orthorhombic InNa3O2 (Pmmm, No. 47) by SevenNet-0 (machine-learned potential) -> Hill shear modulus 19.12 GPa, Hill-averaged Young's modulus 48.10 GPa, maximum zone-centre vibrational frequency of the computational cell 372.9 1/cm, VRH Poisson's ratio 0.258, longitudinal acoustic velocity (polycrystalline average) 4.181 km s⁻¹, polycrystalline shear wave velocity 2.389 km s⁻¹
body-centered cubic vanadium metal by PET-MAD-S 1.6 (machine-learned potential) -> Hill shear modulus 24.80 GPa, Hill-averaged Young's modulus 69.67 GPa, c11 181.2 GPa, c12 91.89 GPa, c44 16.37 GPa, VRH Poisson's ratio 0.405; vs observed: shear modulus = 46.7 GPa (A2), Young's modulus = 131 GPa (bcc, average), C11 = 227.95 GPa (single crystal, 293 K, adiabatic), C12 = 120 GPa (298 K, ultrasonic pulse superposition), C44 = 42.6 GPa (cubic, single crystal, 293 K), Poisson's ratio = 0.36 (293 K)
LiNbO3-type magnesium metasilicate by MACE-MPA-0 (machine-learned potential) -> Hill shear modulus 133.8 GPa, Hill-averaged Young's modulus 332.7 GPa, c11 447.0 GPa, c12 151.6 GPa, c13 99.77 GPa, c33 367.5 GPa; vs observed: MgSiO3 (perovskite): shear modulus = 177 GPa (single crystal, aggregate average, Brillouin spectroscopy); MgSiO3 (phase not stated): Young's modulus = 90 GPa (ceramic)
Li2PtO2 (Immm), on the lattice of Li2NiO2 by MACE-MPA-0 (machine-learned potential) (remark: doubtful: it relaxed to a cell whose proportions differ from the given one's by over 8%) -> Hill shear modulus 45.91 GPa, Hill-averaged Young's modulus 122.8 GPa, VRH Poisson's ratio 0.338, longitudinal acoustic velocity (polycrystalline average) 4.955 km s⁻¹, polycrystalline shear wave velocity 2.454 km s⁻¹, Debye characteristic temperature from elastic data 374.5 K